{"compound": "CdCu₃SnSiO₈", "space_group": "R3m", "system": "ε_biax = -2% in the (0001) plane", "method": "GGA-PBEsol", "remark": "doubtful: the gap is so narrow that the bands may be inverted", "electron band mass [m_0]": 1.70}
{"compound": "ordered Sc₀.₅In₀.₅N", "space_group": "P4/mmm", "method": "r²SCAN", "electron band mass [m_0]": 0.13}
{"compound": "copper", "system": "-0.8% [110] uniaxial strain", "method": "PET-OMat-S (machine-learned potential)", "strain energy [meV/atom]": 0.337, "uniaxial tensile stress (negative in compression) [GPa]": -1.184}
{"compound": "TiSi₄C₅", "space_group": "R3m", "system": "6 GPa", "method": "LDA", "unit-cell parameter a [angstrom]": 3.070, "c lattice constant [angstrom]": 38.15, "calculated density [g/cm³]": 3.524, "average distance from each atom to its closest neighbor [angstrom]": 1.873, "shortest bond length from Ti to its first coordination sphere [angstrom]": 1.948, "longest Ti bond length in the first coordination shell [angstrom]": 2.030}
{"compound": "GaBP₂", "space_group": "P3m1", "system": "+1% [0001] uniaxial strain", "method": "HSE06@PBE", "calculated min. direct gap [eV]": 1.820}
{"compound": "W4SeTe7", "space_group": "Pm", "system": "+1.5% biaxial strain in the (001) plane", "method": "PBE+D3(BJ)", "atomic volume [Å³/atom]": 24.4}
{"compound": "arsenious oxide", "space_group": "Fdd2", "method": "r²SCAN", "calculated band gap Eg [eV]": 4.00, "experiment": "As2O3 (phase not stated): band gap = 4.0 eV"}
{"compound": "Sn₄Ge₇Si", "space_group": "P3m1", "system": "applied [0001]–[112̄0] shear of +1.5%", "method": "r²SCAN", "strain energy [meV/atom]": 0.582, "shearing stress (τ) [GPa]": 0.478}
{"compound": "zinc mercury telluride Zn₂HgTe₃", "space_group": "I4̄m2", "system": "in the unit cell of Cd₂HgTe₃", "method": "GGA-PBEsol", "average distance from each atom to its closest neighbor [angstrom]": 2.791, "⟨dNN⟩ (Zn site, 4-fold coordination) [angstrom]": 2.769}
{"compound": "Co₁₁Pd₃ intermetallic", "space_group": "P3m1", "system": "+2.4% (0001) biaxial strain, out-of-plane dimension fixed", "method": "GGA-PBEsol", "density of electronic states g(E) within roughly 0.4 eV on either side of the Fermi level [states/eV per atom]": 0.968, "spin polarisation near the Fermi level [%]": -65.36, "largest on-site spin moment [Bohr magnetons]": 1.901, "mean in-plane stress (negative in compression) [GPa]": 11.31}
{"compound": "ordered Sn₀.₅Si₀.₅O₂", "space_group": "I4₁md", "method": "LDA", "electron band mass [m_0]": 0.27}
{"compound": "RuRhAl₂ intermetallic", "space_group": "P4/mmm", "method": "PW91", "density of electronic states g(E) within roughly 0.2 eV on either side of the Fermi level [states/eV per atom]": 0.432, "average band velocity magnitude at EF [10⁵ m/s]": 5.192}
{"compound": "lithium niobium selenide Li₂NbSe₂", "space_group": "P4̄m2", "method": "MACE-MPA-0 (machine-learned potential)", "remark": "doubtful: it relaxed to a cell whose proportions differ from the given one's by over 8%", "atomic volume [Å³/atom]": 20.6}
{"compound": "chromium molybdenum nitride CrMoN₂", "space_group": "P4/mmm", "method": "SevenNet-l3i5 (machine-learned potential)", "remark": "without LO-TO splitting", "ω_max(Γ) [1/cm]": 487}
{"compound": "TiMo4Cr3N8", "space_group": "P3m1", "method": "MACE-MPA-0 (machine-learned potential)", "elastic stiffness c44 [GPa]": 150.6, "polycrystalline Poisson's ratio ν (Hill average)": 0.298, "isotropic aggregate VP [km/s]": 8.681, "vt (polycrystal) [km/s]": 4.659, "θD from elastic constants [K]": 733.2}
{"compound": "ordered Ga₀.₂₅Al₀.₇₅P₀.₅Sb₀.₅", "space_group": "P4̄m2", "method": "SevenNet-l3i5 (machine-learned potential)", "bulk modulus B [GPa]": 59}
{"compound": "Hf₄C₃N", "space_group": "R3̄m", "method": "PET-OMat-S (machine-learned potential)", "atomic volume [Å³/atom]": 12.3}
{"compound": "diarsenic triselenide", "system": "two-dimensional crystal, -1.2% uniaxial strain along the shortest lattice vector", "method": "HSE06+D3(BJ)", "calculated band gap Eg [eV]": 1.37}
{"compound": "barium strontium iridium oxide Ba₂SrIrO₆", "space_group": "Fm3̄m", "system": "-1% [001] uniaxial strain", "method": "GGA-PBEsol", "remark": "not the ground state", "calculated density [g/cm³]": 7.013, "average distance from each atom to its closest neighbor [angstrom]": 2.177, "shortest bond length from Sr to its first coordination sphere [angstrom]": 2.306, "longest Sr bond length in the first coordination shell [angstrom]": 2.345, "average strain perpendicular to the loading direction [%]": 0.347}
{"compound": "SnWO5", "space_group": "I4mm", "method": "GGA-PBEsol", "atomic volume [Å³/atom]": 18.7}
{"compound": "h-BN", "space_group": "P63/mmc", "method": "LDA", "GH [GPa]": 95.13, "VRH Young's modulus [GPa]": 232.2, "elastic stiffness c11 [GPa]": 904.1, "elastic stiffness c12 [GPa]": 206.9, "elastic stiffness c13 [GPa]": -2.39, "experiment": "Young's modulus = 35 GPa (hexagonal, ceramic, hot-pressed, perpendicular direction), C11 = 811 GPa (hexagonal layered, inelastic x-ray scattering), C12 = 150 GPa (hexagonal, pyrolytic); BN (cubic, F-43m): shear modulus = 409 GPa"}
{"compound": "rutile germanium(IV) oxide", "system": "+2% (100) biaxial strain, out-of-plane dimension fixed", "method": "GGA-PBE", "frequency of the lowest Γ-point optical mode (negative values denote imaginary frequencies) [1/cm]": 166.5}
{"compound": "ordered Ga₀.₈Al₀.₂P", "space_group": "Imm2", "system": "ε_biax = -3.6% in the (001) plane", "method": "revPBE+D3(BJ)", "remark": "doubtful: differences from other cells or methods may come from unequal k-meshes, smearings or other settings", "electron band mass [m_0]": 0.31}
{"compound": "AuBiSn₂ intermetallic", "space_group": "P3̄m1", "method": "PET-MAD-S 1.6 (machine-learned potential)", "GH [GPa]": 18.21, "VRH Young's modulus [GPa]": 50.00, "elastic stiffness c11 [GPa]": 85.19, "elastic stiffness c12 [GPa]": 51.00, "elastic stiffness c13 [GPa]": 54.45, "elastic stiffness c33 [GPa]": 102.7}